Calculated properties

1. ZnSc2In (Cmcm): r2SCAN+rVV10+SOC (remark: doubtful: the cells may differ in a second way, such as a distortion that only some of them made, so their differences needn't come from the stated change) density of states within about 0.2 eV of the Fermi level 0.699 states/eV per atom
2. NbMoPt6 (P-6m2): DFT (PBEsol) longitudinal speed of sound in a polycrystal 4.859 km/s, transverse speed of sound in a polycrystal 2.454 km/s, elastic Debye temperature 330.7 K
3. GaB4P4Sb (Imm2): DFT (r2SCAN) lowest optical phonon at the zone centre (negative if imaginary) 103.2 cm⁻¹
4. Sr2SiS4 (P21/m): DSH theoretical smallest direct gap 5.050 eV [measured: optical gap = 4.35 eV (roughly, the onset of absorption, at an unstated temperature, by diffuse reflectance, on a powder)]
5. MgCdMn4Te6 (P3m1), in the unit cell of MgCdZn4Te6: DFT (r2SCAN) (remark: without LO-TO splitting) highest zone-center phonon frequency 300 cm⁻¹
6. Sr2AgSi (Amm2): DFT (r2SCAN) resistivity at 300 K 57.1 μΩ cm
7. MnPd5 (Cmmm): DFT (LDA) (remark: doubtful: it includes the strain energy of another functional's geometry) formation energy -0.03 eV per atom
8. Cu5AuIn2 (I4/mmm): DFT (PBEsol) lowest optical phonon at the zone centre (negative if imaginary) -37.55 cm⁻¹
9. NbCo2Zn (Fm-3m), (001) biaxial strain, ε∥ = +2.4%, ε⊥ = 0: hybrid DFT (HSE06) (remark: doubtful) lowest optical phonon at the zone centre (negative if imaginary) 167.3 cm⁻¹
10. Ba2LaNbO6 (I4/m), +0.8% axial strain in the [100] direction: DFT (LDA) theoretical smallest direct gap 3.209 eV
11. Li2ThSnSe4 (P2/m), biaxial ε∥ = -1%, (001) plane: DFT (r2SCAN) (remark: without LO-TO splitting) highest zone-center phonon frequency 241 cm⁻¹
12. CuAu-type InMg: AM05 lowest optical phonon at the zone centre (negative if imaginary) 146.8 cm⁻¹
13. Pb3SrO4 (Cmmm): hybrid DFT (HSE06) volume 17.6 Å³ per atom
14. Sr3CaN2F2 (R-3m): DFT (PBEsol) (remark: without LO-TO splitting) highest zone-center phonon frequency 469 cm⁻¹
15. LaIr2 (Fd-3m), on the lattice of NdIr2: MACE-MPA-0 (machine-learned potential) lowest optical phonon at the zone centre (negative if imaginary) 77.08 cm⁻¹
16. InGa3PAs3 (Pmm2): hybrid DFT (HSE06) volume 23.6 Å³ per atom
17. TiPdCuIn (F-43m): DFT (r2SCAN) density of states within about 0.2 eV of the Fermi level 0.488 states/eV per atom, mean Fermi velocity 3.570 10⁵ m/s
18. Pd5GaSe (P4/mmm): vdW-DF3-opt1 density of states within about 0.2 eV of the Fermi level 0.542 states/eV per atom
19. SrCa5Ge2O2 (I4/mmm): DFT (r2SCAN) volume 21.6 Å³ per atom
20. Hf5ZrRh4Cu2 (I4/mmm): OFR2 volume 16.8 Å³ per atom
21. K2CoF2Br2 (C2/m), +1% biaxial strain in the (001) plane: r2SCAN+rVV10 largest spin moment on one atom 2.556 μB, energy relative to the unstrained cell 0.709 meV/atom, mean in-plane stress, positive in tension 0.513 GPa
22. tetragonal zirconium oxide, +1% axial strain in the [001] direction: PET-MAD-S 1.6+D3(BJ) (machine-learned potential) mean lattice thermal conductivity at 300 K 5.238 W/(m K), lattice thermal conductivity across the c axis at 300 K 5.955 W/(m K), lattice thermal conductivity along the c axis at 300 K 3.804 W/(m K), mean lattice thermal conductivity at 300 K with a single isotope of each element 5.257 W/(m K) [measured: unstrained ZrO2 (P42/nmc): thermal conductivity = 2.3 W/(m K) (TZP ceramic); unstrained ZrO2 (tetragonal, P42/nmc): thermal conductivity = 2.5 W/(m K) (ceramic, 293 K, Y2O3-stabilised (Y-TZP))]
23. LiLuTe2 (P3m1): PET-OMat-S (machine-learned potential) lowest optical phonon at the zone centre (negative if imaginary) 72.40 cm⁻¹, mean lattice thermal conductivity at 300 K 2.716 W/(m K), lattice thermal conductivity across the c axis at 300 K 3.338 W/(m K), lattice thermal conductivity along the c axis at 300 K 1.471 W/(m K), mean lattice thermal conductivity at 300 K with a single isotope of each element 2.735 W/(m K)
24. Pb6S3Se2Te (C2/m): DFT (PBEsol) (remark: doubtful: the gap is so narrow that the bands may be inverted) mean electron effective mass 0.11 electron masses
25. Hf2Au3Ag (P4mm): DFT (r2SCAN) (remark: without LO-TO splitting) highest zone-center phonon frequency 161 cm⁻¹
26. Mg3Hf2ZrO9 (Cmmm): SevenNet-l3i5 (machine-learned potential) formation energy -2.63 eV per atom
27. Sc2SbBi (P63/mmc): DFT (PBEsol) volume 25.5 Å³ per atom
28. CdZn4STe4 (Imm2): HSE12 hole mass (harmonic mean over directions) 0.279 m_e
29. VCuAu2 (I-4m2): AM05 (remark: not the ground state) density of states within about 0.2 eV of the Fermi level 1.156 states/eV per atom, mean Fermi velocity 1.763 10⁵ m/s, spin polarisation near the Fermi level 58.73 %, largest spin moment on one atom 1.769 μB
30. β-beryllia, +4.5% axial strain in the [100] direction: r2SCAN+D3(BJ) (remark: without LO-TO splitting) highest zone-center phonon frequency 992 cm⁻¹ [measured: unstrained BeO (bromellite, P63mc): highest zone-centre phonon = 1097 cm⁻¹ (Raman)]
31. Rb2CrBr4 (I4/mmm): PET-OMat-S (machine-learned potential) shear modulus (Hill average) 7.02 GPa, Young's modulus (Hill average) 18.39 GPa, elastic constant C11 30.29 GPa, elastic constant C12 9.02 GPa, elastic constant C13 9.11 GPa, elastic constant C33 29.63 GPa
32. NaLi2YP2 (P-3m1): DFT (PBEsol) elastic constant C13 22.94 GPa, elastic constant C33 54.72 GPa, elastic constant C44 54.49 GPa, Poisson's ratio (Hill average) 0.133, longitudinal speed of sound in a polycrystal 6.060 km/s, transverse speed of sound in a polycrystal 3.944 km/s